Computed values

formula	space group	system	functional	remark	result	measured
Fe$_{4}$Ti$_{2}$O$_{9}$	#2	-	r2SCAN+U	-	heat of formation -2.3 eV atom⁻¹	-
Pb$_{24}$Ti$_{7}$GeO$_{40}$	#1	-	r2SCANh	-	calculated E$_{g}$^SOC 3.43 eV; volumetric mass density 7.75 g cm⁻³; energy above the convex hull of competing phases 29 meV/atom	-
Sr$_{6}$Rh$_{5}$O$_{15}$	#155	V$_{\mathrm{O}}^{0}$, O-rich	r2SCAN	-	formation energy 2.4 eV	-
Ag$_{2}$BeSnTe$_{4}$	#121	-	r2SCAN	-	incompressibility 46 GPa	-
Pb$_{3}$TeSe$_{2}$	#164	-	G₀W₀@r2SCAN	-	calculated G0W0 band gap 0.96 eV	-
CoIn$_{7}$V$_{8}$O$_{28}$	#1	-	r2SCAN+U	the magnetic order is undecided	magnetic moment per atom 0.0 μB/atom	-
YTiSi	#129	no spin	r2SCAN+rVV10	-	V/N 20 Å³/atom	-
Ca3Ga2N4	C2/c	(010) surface	r2SCAN+rVV10	-	ionization energy (IE) calculated with a semilocal XC functional 3.65 eV; CBM depth below vacuum (semi-local functional) 1.08 eV	-
double perovskite barium nickel tungstate	-	-	HSE06	-	calculated direct gap E$_{g}$^dir 4.72 eV; volumetric mass density 7.76 g cm⁻³; energy above the convex hull of competing phases -23 meV/atom	band gap 3.2 eV (powder, UV-visible diffuse reflectance)
AcAlO3	Pm-3m	start: r²SCAN	G₀W₀@r2SCAN	-	lowest direct E$_{g}$^QP (G0W0 from r2SCAN) 6.24 eV; direct QP gap minus fundamental QP gap (G_0W_0 from r2SCAN) 0.00 eV	-
Y$_{4}$AsSe$_{3}$	#139	-	r2SCAN+rVV10	-	elastic shear modulus 47 GPa; modulus of elasticity in tension 118 GPa	-
MnB$_{4}$ (manganese tetraboride)	#58	-	r2SCAN	-	elongation of the crystal's equilibrium form 1.35; ECS flatness 1.22; proportion of the equilibrium particle surface occupied by the dominant facet type 49 %; weighted surface energy of the Wulff shape 2.542 J/m^2; energy of formation for a particle 5 nanometres in size -0.083 eV atom⁻¹; ECS sphericity 0.90	-
AgSbSO$_{2}$F$_{6}$	#14	-	G₀W₀@r2SCAN	-	calculated difference between the direct and fundamental G0W0 band gaps without excitonic effects 0.08 eV	-
K$_{2}$NaGaP$_{2}$	#72	-	r2SCAN	-	heat of formation -0.6 eV atom⁻¹	-
Ba$_{2}$ZnTeO$_{6}$	#225	-	PBEsol	-	elastic shear modulus 61 GPa; modulus of elasticity in tension 158 GPa	-
Nb3GaN	Cmcm	-	r2SCANh	-	heat of formation -0.8 eV atom⁻¹	-
Pd$_{8}$Au$_{2}$Tl (010) surface	#12	-	r2SCAN	-	surface formation energy 1.5 J/m^2	-
Na2CdSnS4	I-4	-	r2SCAN+rVV10	-	volumetric mass density 3.25 g cm⁻³; energy above the convex hull of competing phases 49 meV/atom; E$_{coh}$ per atom 3.36 eV atom⁻¹	-
lanthanum stannate pyrochlore	-	-	r2SCANh	-	heat of formation -2.8 eV atom⁻¹	formation enthalpy -3091 kJ/mol (drop solution calorimetry with the oxides' enthalpies)
Ba$_{4}$Nb$_{2}$WO$_{12}$	#160	-	HSE06 with spin-orbit coupling where it matters, at 300 K	-	density of states effective mass for electrons m$_{de}$ with the HSE06 hybrid functional 1.42 m₀	-
DyRhBi	P-62m	(11-21) surface	BEEF-vdW, on RPBE's structures	-	adsorption energy ΔE_H calculated with the BEEF-vdW functional -0.45 eV; adsorption energy ΔE$_{ads}$ of OOH calculated with the BEEF-vdW functional 1.97 eV; difference in adsorption energies (H minus OOH) at the BEEF-vdW level -2.42 eV	-
BaSn$_{2}$P$_{2}$	#105	-	r2SCAN+rVV10	-	heat of formation -0.6 eV atom⁻¹	-
Fe2Co3Al	Cmmm	-	r2SCAN	-	average vacancy-set energy 1.81 eV	-
Tm$_{3}$Pd$_{4}$Ge$_{4}$ (110) surface	#71	-	r2SCAN	-	surface formation energy 1.5 J/m^2	-
ordered Mg$_{0.9375}$Cd$_{0.0625}$Se$_{0.5}$S$_{0.5}$	#42	-	r2SCANh	-	calculated bandgap 3.8 eV	-
AgHg$_{2}$GaSe$_{4}$ (001) surface	#82	-	r2SCAN+rVV10	-	surface formation energy 0.5 J/m^2	-
LaAuO$_{2}$ (01$\bar{1}$2) surface	#166	-	r2SCAN	-	H$_{2}$O adsorption energy at a metal or metalloid cation site -0.79 eV; NH$_{3}$ adsorption energy at a metal or metalloid cation site -0.74 eV; relative energy of adsorption ΔE$_{ad}$(H$_{2}$O) − ΔE$_{ad}$(NH$_{3}$) at a surface metal or metalloid ion -0.05 eV	-
HfZrNiP	P21/m	(001) surface, slab: large	r2SCAN	-	meta-GGA (r2SCAN) adsorption energy for *F -3.191 eV	-
TaIrZn	Cmcm	-	r2SCAN	-	heat of formation -0.5 eV atom⁻¹	-
AcAu2Cd4	P42/mnm	-	r2SCAN	-	volumetric mass density 10.88 g cm⁻³; energy above the convex hull of competing phases -5 meV/atom; E$_{coh}$ per atom 2.57 eV atom⁻¹; density of states at the Fermi level 0.33 per eV per atom	-
ordered TiSn$_{0.25}$Si$_{1.75}$	#2	-	r2SCAN	-	magnetic moment per atom 0.0 μB/atom	-
BaLaSn	I4/mmm	-	r2SCAN	-	magnetic moment per atom 0.0 μB/atom	-